Computed values

hybrid DFT (HSE06) run on orthorhombic GeSe, two-dimensional crystal, 3-layer slab finished: electron affinity = 3.45 eV [measured: GeSe (Pnma): electron affinity = 4.27 eV (ionisation energy less the band gap)]
hybrid DFT (HSE06) run on beta-Sn3N4 (P63/m), (0001) surface, 8.6 Å film finished: VBM depth below vacuum = 6.41 eV [measured: Sn3N4 (Fd-3m): ionisation energy = 5.9 eV (film)]
DFT-PBE run on CoNi3B2 (Fmm2), (110) surface, 3.6 Å film finished: surface formation energy = 2.26 J/m2
SevenNet-0 (machine-learned potential) run on rhombohedral Bi2InGaO6 (R3) finished: enthalpy of formation = -1.40 eV atom⁻¹
PBEsol+D3 run on hexagonal-diamond Ge (P63/mmc), (10-10) surface, 13.8 Å film, hydrogen-capped finished: electron affinity = 3.73 eV
HSE06@PBE run on GeSiN2O (P21), (001) surface, 4.8 Å film finished: calculated minimum direct band gap = 4.200 eV
PBE+D3 run on monoclinic Si3Ge3N8 (Pm), C atom occupying a N lattice site (C_N) (site 5 of 8), 12.5% C doping finished: calculated largest gap near EF = 1.471 eV, calculated gap between the highest occupied and lowest unoccupied levels = 0.267 eV
DFT-PBEsol run on L10 PdAu (P4/mmm) (remark: doubtful) finished: D(E) averaged from about 0.4 eV below to about 0.4 eV above EF = 0.694 states/eV per atom
DFT (LDA) run on monoclinic InAlSbP (Cm) finished: calculated energy band gap = 0.80 eV
PBE+D3 run on InGaSe2 (P3m1), sheet, 4 layers finished: VBM depth below vacuum = 5.43 eV
DFT-PBE run on orthorhombic CdZn4STe4(100) surface (Imm2), t_film = 6.5 Å finished: calculated energy band gap = 1.75 eV
DFT (r2SCAN) run on half-Heusler LuNiSb(110) surface (F-43m), t_film = 10.9 Å (remark: doubtful: it includes the strain energy of another functional's geometry) finished: surface formation energy = 1.46 J/m2
DFT-PBEsol run on tetragonal CaFe2PAs (I4mm), neutral As antisite on the P site (As_P), 25-atom host supercell finished: average outward relaxation of the first-neighbor shell around the defect = 0.053 angstrom, maximum host-atom displacement = 0.054 angstrom
DFT (LDA) run on rutile TiO2(100) surface (P4_2/mnm), t_film = 11.6 Å finished: VBM depth below vacuum = 7.94 eV [measured: TiO2 (P42/mnm): ionisation energy = 7.36 eV (single crystal, (001) face, photoelectron spectroscopy)]
DFT (r2SCAN) run on hexagonal AlCu(11-20) surface (P-6m2), t_film = 6.9 Å finished: surface formation energy = 1.22 J/m2
DFT-PBEsol run on cubic Zr3SnC4 (P-43m) finished: electron effective mass = 0.31 mₑ
PBE+D3(BJ) run on trigonal Ga2TeSe (P-3m1), two-dimensional crystal, 2-layer slab finished: VBM depth below vacuum = 5.36 eV
DFT (LDA) run on orthorhombic Co2NiSi6(100) surface (Immm), t_film = 3.8 Å (remark: doubtful: it includes the strain energy of another functional's geometry) finished: surface formation energy = 1.95 J/m2
DFT-PBEsol run on SnSiO4 (Cmmm) finished: unit-cell edge length a = 6.271 angstrom, lattice constant b = 6.433 angstrom, lattice parameter c = 2.955 angstrom, crystallographic density Dx = 5.873 g cm⁻³, nearest-neighbor distance averaged over all atoms = 1.836 angstrom, shortest interatomic distance d_min = 1.757 angstrom
DFT-PBE run on monoclinic Hf2Zr3VN6 (C2), neutral missing Zr atom (Va_Zr) (site 1 of 3), pure-element reservoirs, 36-atom supercell (remark: doubtful: it includes the strain energy of another functional's geometry) finished: E_f = 2.25 eV
SevenNet-l3i5+D3(BJ) (machine-learned potential) run on roquesite (CuInS2), (110) slab, t_film = 5.9 Å finished: surface formation energy = 0.64 J/m2
DFT-PBE run on HfSiC2 (P3m1) finished: enthalpy of formation = -0.11 eV atom⁻¹
PET-OMAD-S (machine-learned potential) run on orthorhombic TiTaAl4 (Amm2) (remark: without LO-TO splitting) finished: highest optical phonon frequency at Γ = 348 cm-1
DFT-PBEsol run on SrSi2 (P4132), (001) surface, 8.1 Å film finished: work function φ = 3.65 eV